Computed values

With PBE, we obtain for the (10-10) surface of Ni1 Pt1 Te2 [No. 164] (3.6 Å thin film) a surface energy per unit area of 0.32 J m⁻².
With HSE06@PBE, we obtain for chalcopyrite MgSiAs2 a calculated electronic band gap of 1.75 eV. Experimentally, it has an optical gap of 1.83 eV (at an unstated temperature).